With r2SCAN+rVV10, we obtain for α-CdSO₄ [Pmn2₁, #31] a ΔEf of -1.58 eV/atom. In the lab, it shows a formation enthalpy of -933.2 kJ/mol, or -1.612 eV/atom (powder, standard thermochemical table). With DFT-r2SCAN, we obtain for Hf₂Ga₃Bi [Cmcm, #63] a magnetic moment per atom of 0.00 μB/atom. With DFT-r2SCAN, we obtain for ScCo₂SiC [Cmcm, #63] a ΔEf of -0.54 eV/atom. Calculations on Ba₂Se₂S [I4₁md, #109] with r2SCAN+rVV10 yield a ΔEf of -1.94 eV/atom. With r2SCAN, we obtain for the cation-first AlAs-on-Ga₃InAs₄ heterojunction at a strain of +1% (remark: positive if it keeps its carrier in the second material) a ΔECB of 0.719 eV. Calculations on BaAuBi [F-43m] with DFT-PBE yield a calculated E_gap of 0.00 eV. Calculations on W2B [I4/mcm] with DFT-PBE yield a mean atomic volume of 12.4 Å3/atom. When it is measured, the volume is 12.26 Å³/atom (diffraction). With DFT-r2SCAN, we obtain for DyGa2 [P6/mmm] a ρ of 8.10 g/cc, a formation energy ΔEcp relative to the most competing phases of -82 meV atom⁻¹ and a DOS at the Fermi level of 0.35 per eV per atom. With the study of a defect in DD-RSH-CAM (on r2SCAN+rVV10's structures), we obtain for interstitial H in AgCuI₂ [P-4m2, #115] a donor ionisation energy EC − ED calculated with DD-RSH-CAM of 2.14 eV, an EA − E_VBM of the defect (DD-RSH-CAM) of 1.60 eV and a DD-RSH-CAM energy separation between the deepest defect level and the nearer of the VBM and CBM of 1.60 eV. Calculations on Ho₄NiBi₃ [Pmm2, #25] (non-spin-polarized) with DFT-r2SCAN yield a mean atomic volume of 28.8 Å3/atom. With r2SCAN+rVV10, we obtain for SrBr₂ [Pnma, #62] a ρ of 4.57 g/cc, a formation energy ΔEcp relative to the most competing phases of -829 meV atom⁻¹ and a cohesive energy (E_coh) of 4.06 eV/atom. In experiments on SrBr2 (P4/n), the density is 4.22 g/cm³ (288 to 298 K) and the cohesive energy is 3.83 eV per atom (heats of formation). With r2SCAN+rVV10, we obtain for Mg2SnSe4 [Pnma] a ΔEf of -1.02 eV/atom.